Crystal  Space group  System  experimental value  Functional  Remark  Result
Li5Al4  C2/m  Ge-for-Al substitution (next to 3 Al and 11 Li), 1-in-32 replacement  -  DFT (LDA)  doubtful: it includes the strain energy of another functional's geometry  ΔE_sub -0.46 eV
HfTiN2  Pmmn  (010) surface, 8.7 Å film  -  r2SCAN+rVV10  -  N(E) within ~0.2 eV of EF 0.417 states/eV per atom
V2NbTe6  C2/m  -  -  DFT-PBEsol  -  N(E) within ~0.4 eV of EF 0.530 states/eV per atom
(010)-oriented SnGeSb2Te5 surface  Cm  12.4 Å thick  -  PET-MAD-S 1.6 (machine-learned potential)  -  γ_surf 0.11 J/m^2
hexagonal close-packed technetium  -  -  -  DFT-PBEsol  doubtful  average Fermi velocity 5.174 10⁵ m/s
layered hexagonal AlN  P63/mmc  (10-10) surface, 5.7 Å film  AlN (F-43m): smallest direct gap 5.93 eV (film, spectroscopic ellipsometry)  HSE06@PBE  -  theoretical smallest direct gap 2.870 eV
BaSrTiSnO6  I-4  (100) surface, 11.3 Å film  -  rigid-ion Morse (force field)  doubtful  γ_surf 1.77 J/m^2
(010)-oriented NiCuAl surface  Cm  5.5 Å thick  -  DFT-r2SCAN  -  N(E) within ~0.2 eV of EF 0.496 states/eV per atom
CoNiGeSi  P2_1  -  -  SevenNet-0 (machine-learned potential)  -  volume 11.8 Å^3/atom
HfTa2Mo2C5  C2/m  -  -  MACE-MPA-0 (machine-learned potential)  -  volume 11.2 Å^3/atom
(001)-oriented FeSi-type chromium monosilicide surface  -  4.6 Å thick  -  DFT-PBE  -  magnetic moment per atom 0.00 μ_B/atom
WMoSe4  Pmmn  -  Mo0.5W0.5Se2 (monolayer, P63/mmc): optical gap 1.65 eV (monolayer, 12 K, photoluminescence)  HSEsol  -  theoretical Eg 1.26 eV
Li2TaNbS6  R3  neutral Li vacancy (site 1 of 2), supercell size: 30 atoms  -  DFT-PBEsol  doubtful  theoretical width of the largest electronic gap close to EF 0.878 eV
Pt2Sn3  P63/mmc  (0001) surface, 6.5 Å film  -  DFT (LDA)  doubtful: it includes the strain energy of another functional's geometry  γ_surf 0.96 J/m^2
silicon nitride  -  (0001)-oriented film, thickness of about 7 Å, with substitution of the outermost N by As  -  HSE06@PBE  -  electron affinity χ 3.91 eV
BN  F-43m  (110) surface, 6.4 Å film  -  DFT-PBEsol  -  ionization potential (IP) 6.57 eV
LaNi2P2  I4/mmm  neutral Ni vacancy, 25-atom cell  -  DFT-PBEsol  -  N(E) within ~0.4 eV of EF 0.458 states/eV per atom
HfSeTe  -  Sb substituting for Se in a sheet, 25% Sb  -  DFT-PBEsol  -  N(E) within ~0.4 eV of EF 0.271 states/eV per atom
Bi2S2ICl  Pmn21  -  -  r2SCAN+D3(BJ)  -  ρ_calc 6.287 g/cm3; average nearest-neighbor distance 2.747 Å; lattice constant a 4.090 Å; b 8.473 Å; cell parameter along the c axis 9.824 Å; average distance between Cl and its 2 nearest neighbours 2.888 Å
In3GaSe4  P3m1  neutral In vacancy (site 2 of 3), supercell size: 32 atoms  -  rev-vdW-DF2  -  mean radial shift ⟨Δr⟩ of the defect's first neighbours (negative if inward) -0.401 Å; maximum host-atom displacement Δr_max 1.686 Å
(0001)-oriented corundum-type gallia surface  -  4.5 Å thick  -  PBE0@PBE  -  ionization potential (IP) 7.86 eV
chalcopyrite silver indium diselenide  -  -  -  DFT (LDA)  -  arithmetic mean of the Voigt and Reuss shear moduli 15.63 GPa; E_Hill 43.13 GPa; elastic stiffness coefficient c11 72.47 GPa; elastic stiffness coefficient c12 54.07 GPa; elastic stiffness coefficient c13 53.51 GPa; elastic stiffness coefficient c33 70.78 GPa
WTiO4  I-4m2  (100) surface, 3.9 Å film  -  DFT-PBEsol  -  average nearest-neighbor distance 1.856 Å; slab thickness d between the centres of the outermost atoms 2.916 Å; shortest interatomic distance 1.781 Å
β-Ge3N4  P63/m  -  -  HSE06@PBE  -  theoretical Eg 3.43 eV
Bi4Se3S3  P2/m  -  -  PBE+D3(BJ)  -  volume 26.9 Å^3/atom
(110)-oriented zinc-blende SiGe surface  -  13.9-Å-thick slab passivated with hydrogen  -  DFT-PBE  -  ionization potential (IP) 4.49 eV
TiCrC2  R-3m  neutral Cr vacancy, pure-element reservoirs, 28-atom supercell  -  DFT-PBEsol  -  defect formation enthalpy ΔHf 4.98 eV
CsRbSnClI5  Imm2  -  -  AM05  -  theoretical Eg 0.49 eV
ilmenite-type LN  -  neutral Nb-on-Li antisite defect, pure-element reservoirs, 40-atom supercell  -  DFT-PBE  doubtful: it includes the strain energy of another functional's geometry  defect formation enthalpy ΔHf 2.76 eV
GaAlO3  R32  F-for-O substitution (site 2 of 2), 8.33% F doping  -  DFT-PBE  -  lattice constant a 5.001 Å; cell parameter along the c axis 13.55 Å; avg. dopant–NN distance (4 neighbors) 2.253 Å; per-atom volume change ΔV/V0 4.827 %
Zn6S3SeTe2  Pmm2  neutral Li interstitial, 24-atom cell, from the pure elements  -  MACE-MPA-0+D3(BJ) (machine-learned potential)  -  defect formation enthalpy ΔHf -0.43 eV
vanadyl molybdate  P4/n  -  optical gap 0.9 eV (direct allowed extrapolation, lower of two edges, photoacoustic spectroscopy)  r2SCAN+D3(BJ)  -  theoretical Eg 0.69 eV